Hf2ZrSnSi4O16 in P-4m2, #115 by SevenNet-0 (machine-learned potential) => shear modulus (Hill average) 93.15 GPa, Young's modulus (Hill average) 242.7 GPa, highest zone-centre vibration of the computed cell 1015 cm⁻¹, energy of mixing from HfSnSi2O8 and HfZrSi2O8 in the I-4m2 structure -0.574 meV/atom
Ge3STe2 in Cm by SevenNet-0 (machine-learned potential) (remark: doubtful: it relaxed to a cell whose proportions differ from the given one's by over 8%) => shear modulus (Hill average) 12.07 GPa, Young's modulus (Hill average) 31.11 GPa, Poisson's ratio (Hill average) 0.288, longitudinal speed of sound in a polycrystal 2.825 km/s, transverse speed of sound in a polycrystal 1.540 km/s, elastic Debye temperature 169.5 K
ordered Mg0.6Zn0.4O in C2/m, #12 by PBEsol => shear modulus (Hill average) 97.96 GPa, Young's modulus (Hill average) 246.7 GPa, Poisson's ratio (Hill average) 0.259, longitudinal speed of sound in a polycrystal 7.795 km/s, transverse speed of sound in a polycrystal 4.443 km/s
BaSrCa4F12 in C2/m, #12 by PET-MAD-S 1.6+D3(BJ) (machine-learned potential) => shear modulus (Hill average) 33.31 GPa, Young's modulus (Hill average) 87.73 GPa, highest zone-centre vibration of the computed cell 369.1 cm⁻¹, energy of mixing from BaCa2F6 and SrCa2F6 in the Immm structure 2.181 meV/atom
Co3Ni3Sn4Te2S2 in Cm, #8 by SevenNet-l3i5 (machine-learned potential) (remark: doubtful: it relaxed to a cell whose proportions differ from the given one's by over 8%) => shear modulus (Hill average) 14.24 GPa, Young's modulus (Hill average) 39.44 GPa, highest zone-centre vibration of the computed cell 374.7 cm⁻¹
ordered InP0.8As0.2 in R3m, #160 by SevenNet-l3i5 (machine-learned potential) => shear modulus (Hill average) 32.43 GPa, Young's modulus (Hill average) 82.24 GPa, elastic constant C11 105.1 GPa, elastic constant C12 38.02 GPa, elastic constant C13 33.53 GPa, elastic constant C33 110.9 GPa
MgGe2O5 in Cmcm, #63 by rigid-ion Morse (force field) => shear modulus (Hill average) 87.59 GPa, Young's modulus (Hill average) 226.4 GPa, Poisson's ratio (Hill average) 0.292, longitudinal speed of sound in a polycrystal 7.874 km/s, transverse speed of sound in a polycrystal 4.266 km/s, elastic Debye temperature 641.9 K
W2MoSi3Ge3 in C2 by PET-MAD-S 1.6 (machine-learned potential) => shear modulus (Hill average) 135.0 GPa, Young's modulus (Hill average) 323.5 GPa, highest zone-centre vibration of the computed cell 365.8 cm⁻¹, energy of mixing from W2MoSi6 and W2MoGe6 in the C222 structure 31.48 meV/atom
Zn2SnO4 in Pbam by PBEsol => shear modulus (Hill average) 60.26 GPa, Young's modulus (Hill average) 160.8 GPa
Ga2AlSbAs2 in Cm, #8 by PET-OMAD-S (machine-learned potential) => shear modulus (Hill average) 33.81 GPa, Young's modulus (Hill average) 85.18 GPa, highest zone-centre vibration of the computed cell 339.8 cm⁻¹, energy of mixing from Ga2AlSb3 and Ga2AlAs3 in the Cm structure 12.44 meV/atom
ordered Cs0.5Rb0.5Cl in P4/mmm, #123 by PET-OMat-S (machine-learned potential) => shear modulus (Hill average) 6.74 GPa, Young's modulus (Hill average) 17.30 GPa, elastic constant C11 21.85 GPa, elastic constant C12 12.72 GPa, elastic constant C13 5.50 GPa, elastic constant C33 29.02 GPa
Cu6In3ScGa2O12 in P-31m, #162 by MACE-MPA-0 (machine-learned potential) => shear modulus (Hill average) 43.17 GPa, Young's modulus (Hill average) 116.6 GPa, highest zone-centre vibration of the computed cell 671.1 cm⁻¹, energy of mixing from Cu2InGaO4 and Cu2InScO4 in the P-3m1 structure 8.342 meV/atom, Poisson's ratio (Hill average) 0.350, longitudinal speed of sound in a polycrystal 5.690 km/s
zincblende InSb by RPBE (remark: doubtful: the k-mesh, or the interpolation on it, may be too coarse) => shear modulus (Hill average) 14.61 GPa, Young's modulus (Hill average) 38.40 GPa, elastic constant C11 48.83 GPa, elastic constant C12 27.30 GPa, elastic constant C44 17.91 GPa, Poisson's ratio (Hill average) 0.314; vs experiment: shear modulus 22.1 GPa (isotropic average of measured elastic constants), Young's modulus 61.9 GPa (zincblende, isotropic polycrystal average), C11 67.2 GPa (zincblende, 298 K), C12 36.7 GPa (ZnS type, single crystal, adiabatic), C44 30.2 GPa (ZnS type, single crystal, adiabatic), Poisson's ratio 0.298 (isotropic average of measured elastic constants)
ZrRuV in P-62m, #189 by PET-MAD-S 1.6 (machine-learned potential) => shear modulus (Hill average) 29.65 GPa, Young's modulus (Hill average) 83.31 GPa, elastic constant C11 217.2 GPa, elastic constant C12 145.0 GPa, elastic constant C13 129.9 GPa, elastic constant C33 140.2 GPa
Y3FeCu in P63/m, #176 by MACE-MPA-0 (machine-learned potential) => shear modulus (Hill average) 18.39 GPa, Young's modulus (Hill average) 49.07 GPa, elastic constant C11 66.36 GPa, elastic constant C12 32.75 GPa, elastic constant C13 42.02 GPa, elastic constant C33 86.93 GPa
Sn6Ge3Si5 in Cm, #8 by MACE-MPA-0 (machine-learned potential) => shear modulus (Hill average) 22.24 GPa, Young's modulus (Hill average) 58.96 GPa, Poisson's ratio (Hill average) 0.326, Vickers hardness (empirical estimate) 3.358 GPa